First-principles data

With r2SCAN, we obtain for cubic ScAgZn₂ [Fm-3m] (remark: without LO-TO splitting) a maximum zone-center phonon frequency (no LO-TO splitting) of 248 cm^-1.
With MACE-MPA-0 (machine-learned potential), we obtain for trigonal BaSr₂HfSn₂O₉ [P3m1] (remark: without LO-TO splitting) a maximum zone-center phonon frequency (no LO-TO splitting) of 764 cm^-1.
Calculations on Al2Ga2PAs3 [Pmm2] with PBEsol (remark: without LO-TO splitting) yield a maximum zone-center phonon frequency (no LO-TO splitting) of 413 cm^-1.
With r2SCAN, we obtain for MgCdZn3S5 [R3m] (remark: without LO-TO splitting) a maximum zone-center phonon frequency (no LO-TO splitting) of 395 cm^-1.
With r2SCAN, we obtain for rhombohedral In₃GaPSb₃ [R3m] (P = 2 GPa) (remark: without LO-TO splitting) a maximum zone-center phonon frequency (no LO-TO splitting) of 314 cm^-1.
With r2SCAN, we obtain for tetragonal dipotassium oxide [P4₂/mnm] (remark: without LO-TO splitting) a maximum zone-center phonon frequency (no LO-TO splitting) of 277 cm^-1.
With HSE06, we obtain for monoclinic In₂AlPSb₂ [Cm] (P = 1 GPa) (remark: without LO-TO splitting) a maximum zone-center phonon frequency (no LO-TO splitting) of 419 cm^-1.
Calculations on cubic palladium monogermanide [P2₁3] (P = 5 GPa) with PBEsol (remark: without LO-TO splitting) yield a maximum zone-center phonon frequency (no LO-TO splitting) of 199 cm^-1.
Calculations on hexagonal vanadium disulfide [P6₃mc] with LDA (remark: doubtful; without LO-TO splitting) yield a maximum zone-center phonon frequency (no LO-TO splitting) of 464 cm^-1. Experimentally, VS2 (P-3m1) has a highest zone-centre phonon of 390 cm⁻¹ (powder, 5 K, far-infrared absorption in a CsI pellet).
Calculations on monoclinic Al₂B₂PAs₃ [Cm] with r2SCAN (remark: without LO-TO splitting) yield a maximum zone-center phonon frequency (no LO-TO splitting) of 637 cm^-1.
With r2SCAN, we obtain for tetragonal CdIn₅ [P4/mmm] (remark: without LO-TO splitting) a maximum zone-center phonon frequency (no LO-TO splitting) of 110 cm^-1.
With PBEsol, we obtain for tetragonal CaLu₂SbN [P4/mmm] (remark: without LO-TO splitting) a maximum zone-center phonon frequency (no LO-TO splitting) of 417 cm^-1.
Calculations on orthorhombic CdHg₄Se₄Te [Imm2] with PBEsol (remark: without LO-TO splitting) yield a maximum zone-center phonon frequency (no LO-TO splitting) of 174 cm^-1.
Calculations on tetragonal Li₂LaAlO₄ [I-42m] with PBEsol (remark: without LO-TO splitting) yield a maximum zone-center phonon frequency (no LO-TO splitting) of 685 cm^-1.
Calculations on TlSiS3 [P-31m] with LDA (remark: without LO-TO splitting) yield a maximum zone-center phonon frequency (no LO-TO splitting) of 530 cm^-1.
With HSE06, we obtain for tetragonal NaAgIn₂S₄ [I-4] (fixed NaAgGa₂S₄ cell) (remark: without LO-TO splitting) a maximum zone-center phonon frequency (no LO-TO splitting) of 380 cm^-1.